Simulation summary

formula	space group	case	method	remark	result	lab value
magnesium thallium cadmium fluoride (MgTl2CdF6)	P4/mmm	P = 3 GPa	HSE06	-	average volume per atom 15.2 Å^3/atom	-
intermetallic Y2MnZn4Ga3	P-4m2	-	PBEsol	-	S-wave velocity of the polycrystalline material 2.563 km s⁻¹; θD from elastic constants 328.1 K	-
CsAlSe2	C2/c	-	RS-DDH	-	calculated Eg (direct) 4.501 eV	-
magnesium zinc tungsten selenide (MgZn3W4Se16)	C2	-	PBEsol	-	calculated band gap 0.00 eV	-
intermetallic TaAg	P4/mmm	-	LDA	-	calculated band gap 0.00 eV	-
cadmium diarsenide (CdAs2)	I4_122	-0.8% (100) biaxial strain	r2SCAN	-	average volume per atom 25.3 Å^3/atom	-
LaAu3O4	Pm-3n	-	TM	-	average volume per atom 14.7 Å^3/atom	-
PbZn4S5	I4/mmm	-	PET-OMat-S (machine-learned potential)	without LO-TO splitting	highest phonon wavenumber at q = 0 (without LO–TO splitting) 304 cm-1	-
intermetallic TiRuRhAl	F-43m	+2.4% biaxial (110) strain at constant perpendicular cell length	PBEsol	-	density of states N(E) averaged over approximately EF ± 0.2 eV 0.081 states/eV per atom; strain energy 24.43 meV/atom; ⟨σ∥⟩ (tension positive) 11.29 GPa	-
thallium gallium chloride (TlGaCl6)	C2	-	DD-r2SCANH	-	strong optical absorption onset E_onset at 10 μm⁻¹ 5.140 eV; 589 nm reflectivity 9.175 %; refractive index at a wavelength of 589 nm 1.869; imaginary part of the refractive index at 589 nm 0.000; refractive index at a wavelength of 193 nm 2.109; imaginary part of the refractive index at 193 nm 0.485	-
dicobalt boride (Co2B)	I4/mcm	-	HSE06	-	second-order elastic constant C13 194.6 GPa; second-order elastic constant C33 358.5 GPa; second-order elastic constant C44 135.7 GPa; largest atomic spin magnetic moment 1.664 μ_B; Poisson's ratio (Voigt–Reuss–Hill average) 0.292; longitudinal sound velocity vl (polycrystalline) 7.271 km s⁻¹	ordered moment = 0.8 μB (tetragonal CuAl2-type, for Co)
wurtzite CdSe	P63mc	-1.2% uniaxial strain along [1-100]	Stillinger-Weber (force field)	-	strain energy 1.032 meV/atom; uniaxial stress (+ tensile, − compressive) -1.043 GPa	-
Al5AgSeS7	R3m	-	HSE06	-	calculated Eg (direct) 2.415 eV	-
Sc2SbSe	Pmmn	-	HSE06	-	density of states N(E) averaged over approximately EF ± 0.2 eV 0.370 states/eV per atom	-
Nb5Mo	P-3m1	-	WC	-	lowest optical phonon frequency at Γ (imaginary shown as negative) 145.1 cm-1	-
Xe	Fm-3m	-	HSE06+BSE	doubtful: the result may owe much to the strain of another method's geometry	binding energy of the lowest zero-momentum exciton 1.524 eV; refractive index n at 589 nm with electron-hole interaction 1.597	Xe (fcc, Fm-3m): exciton binding energy = 1.02 eV (Wannier series Rydberg from n>1 states; n=1 exciton deviates, exciton series spectra); Xe (solid, Fm-3m): refractive index = 1.485 (at 589 nm, 80 K)
thallium cadmium telluride (Tl2CdTe2)	P2_1/m	-	PET-OMat-S (machine-learned potential)	-	G_Hill 6.50 GPa; polycrystalline Young's modulus (Hill) 16.70 GPa; Poisson's ratio (Voigt–Reuss–Hill average) 0.285; longitudinal sound velocity vl (polycrystalline) 1.786 km s⁻¹; S-wave velocity of the polycrystalline material 0.979 km s⁻¹; θD from elastic constants 96.64 K	-
chalcopyrite lithium indium diselenide	-	-	HSE12	-	calculated Eg (direct) 2.905 eV	LiInSe2 (Pna21): band gap = 2.83 eV (298 K)
TaNbI6Br2	C2	-	HSE06+D3	-	calculated band gap 0.94 eV	-
yttrium scandium indium nitride (YSc3In2N6)	Amm2	-3.6% biaxial (001) strain at constant perpendicular cell length	AM05	-	directionally averaged hole effective mass (harmonic mean) 0.493 m_e	-
intermetallic TaMnRu6	P4/mmm	-	PBEsol	-	density of states N(E) averaged over approximately EF ± 0.2 eV 1.059 states/eV per atom; spin polarization ratio near the Fermi energy 8.84 %; largest atomic spin magnetic moment 1.697 μ_B	-
Sc6Ga2N	Fm-3m	-	HSE06	-	average volume per atom 18.9 Å^3/atom	-
lithium rhenium chloride (Li2ReCl6)	P-31m	cell parameters taken from Li2ReBr6	r2SCAN	-	largest atomic spin magnetic moment 2.102 μ_B	-
cadmium mercury selenide (CdHgSe2)	P4/mmm	P = 1.5 GPa	r2SCAN	-	relative volume change -2.155 %	-